Computed values

## Ge2Al2Se5 [P-3m1]
DFT (LDA) results
remark: doubtful: it includes the strain energy of another functional's geometry
formation energy from the elements: -0.50 eV/atom

## MgAl₂S₂Se₂ [I4₁md]
PET-OMAD-S (machine-learned potential) results
min. optical phonon freq. at Γ (imag. as negative): 92.86 1/cm

## Li₂Pd intermetallic [P6/mmm]
DFT-PBEsol results
calculated density: 4.926 g/cm^3
average nearest-neighbor distance ⟨d_NN⟩: 2.502 Å
unit cell dimension a: 4.184 Å
c-axis lattice parameter: 2.674 Å
mean distance between the palladium site and the 14 closest atoms: 2.749 Å
observed: a = 4.227, c = 2.732 Å (diffraction)

## hafnium niobium nitride (HfNbN₂) [P4/mmm]
PET-OMat-S (machine-learned potential) results
atomic volume: 11.3 Å³/atom

## TiPtSSe3 [P3m1], on the lattice of SnPtSSe3
DFT (LDA) results
calculated bandgap: 0.00 eV

## VWSSe₃ [P3m1]
PBE+D3(BJ) results
atomic volume: 18.9 Å³/atom

## TaNbSb2O10 [Pm]
DFT-PBEsol results
formation energy from the elements: -2.07 eV/atom

## 3C-carborundum [F4̄3m]
DFT-PBEsol results
energy relative to the P3m1 phase: -224.6 meV per atom

## Ga₄AsPSb₂ [P4̄m2], +3.38% [110]/[001] shear strain
MACE-MPA-0+D3(BJ) (machine-learned potential) results
strain energy: 4.018 meV per atom
τ: 1.526 GPa

## PbZnF4 [Cmc21]
DFT-PBEsol results
CBM effective mass: 0.88 m₀

## MoSnS₂Te₂ [Imm2]
SevenNet-l3i5 (machine-learned potential) results
atomic volume: 28.6 Å³/atom

## LiAlNb2O6 [Pmm2], at 8 GPa
AM05 results
calculated bandgap: 0.00 eV

## yttrium indium gallium oxide (YIn₂GaO₆) [R3], [11̄00] axis strained by +2%, remaining dimensions unchanged
DFT-HSE06 results
calculated lowest direct bandgap: 3.490 eV

## wurtzite aluminium nitride, +1.6% isotropic strain within the (101̄0) plane
PBE+D3(BJ) results
strain energy: 6.290 meV per atom
mean biaxial stress (tension positive): 6.251 GPa

## ordered W₀.₇₅Mo₀.₂₅O₃ [P4/mmm]
DFT (LDA) results
unit cell dimension a: 7.571 Å
c-axis lattice parameter: 3.786 Å
calculated density: 6.423 g/cm^3
average nearest-neighbor distance ⟨d_NN⟩: 1.891 Å
minimum first-shell coordination distance d_min of O: 1.887 Å
maximum first-shell O–neighbour separation r_max: 1.899 Å

## indium gallium aluminum antimonide (InGaAlSb₃) [P3m1], (0001) plane strained biaxially by +1.5%, remaining dimensions unchanged
DFT-PBE results
min. optical phonon freq. at Γ (imag. as negative): 35.45 1/cm

## BAlAsSb [R3m]
DFT-PBE results
calculated bandgap: 0.74 eV

## copper indium aluminum oxide (Cu₂InAlO₄) [P3̄m1], -1% [0001] uniaxial strain
MACE-MPA-0 (machine-learned potential) results
strain energy: 1.241 meV per atom
σ_uniaxial (tensile > 0): -3.250 GPa

## ZnPb₃ intermetallic [P6₃/mmc]
DFT-r2SCAN results
atomic volume: 27.7 Å³/atom

## lead zirconium niobium oxide (Pb₂ZrNbO₆) [P4mm]
MACE-MPA-0 (machine-learned potential) results
G_VRH: 22.64 GPa
Young's modulus (Voigt–Reuss–Hill average): 63.44 GPa
energy relative to the P4/mmm phase: -28.62 meV per atom

## chalcopyrite copper gallium selenide, (001) plane strained biaxially by +1.5%, remaining dimensions unchanged
DFT (LDA) results
strain energy: 4.732 meV per atom
mean biaxial stress (tension positive): 2.387 GPa

## ordered Al₀.₅Ga₀.₅N [P3m1]
MACE-MPA-0 (machine-learned potential) results
formation energy from the elements: -0.99 eV/atom

## Ga₂AlAs₂Sb [Imm2], [100] axis strained by +2.25%, remaining dimensions unchanged
PET-MAD-S 1.6 (machine-learned potential) results
strain energy: 4.464 meV per atom
σ_uniaxial (tensile > 0): 2.518 GPa

## B2 ruthenium monosilicide, +1% isotropic strain within the (001) plane
DFT-PBE results
atomic volume: 12.8 Å³/atom

## rock-salt vanadium monocarbide [Fm3̄m]
PET-OMat-S (machine-learned potential) results
bulk elastic modulus: 274 GPa

## europium scandium copper arsenide (EuScCu₁₂As₇) [P6̄]
PBE+U results
net magnetic moment μ: 0.33 μB per atom

## Cr4S3Se3 [R3]
DFT-PBEsol results
net magnetic moment μ: 0.00 μB per atom

## Mg2Ge2N3Cl3 [R3], on the lattice of Cd2Ge2N3Cl3
DFT-PBEsol results
calculated lowest direct bandgap: 1.569 eV

## ordered In₀.₅Ga₀.₅As [P3m1], -1.5% isotropic strain within the (112̄0) plane
DFT-PBE results
remark: doubtful: the gap is so narrow that the bands may be crossed or inverted
calculated lowest direct bandgap: 0.112 eV
observed: In0.5Ga0.5As (alloy, F-43m): band gap 0.72 eV (polycrystal, 300 K, direct, n = 5e16 to 2.5e18 cm-3, photoconductivity)

## ordered SnS₀.₅Se₀.₅ [R3̄m], with the lattice vectors of Pb₂SSe
DFT-PBEsol results
single-crystal elastic constant C44: 37.83 GPa
Poisson's ratio ν_H in the Hill approximation: 0.223
v_L (polycrystal): 3.823 km s⁻¹
v_t (polycrystal): 2.283 km s⁻¹
Debye temperature derived from elastic moduli: 250.7 K

## strontium aluminum nitride (Sr₃AlN₃) [P6₃/m]
DFT-PBE results
remark: doubtful: it includes the strain energy of another functional's geometry
formation energy from the elements: -1.03 eV/atom

## RbC8 [P6/mmm], -1.5% biaxial strain in the (0001) plane
DFT-PBEsol results
atomic volume: 13.1 Å³/atom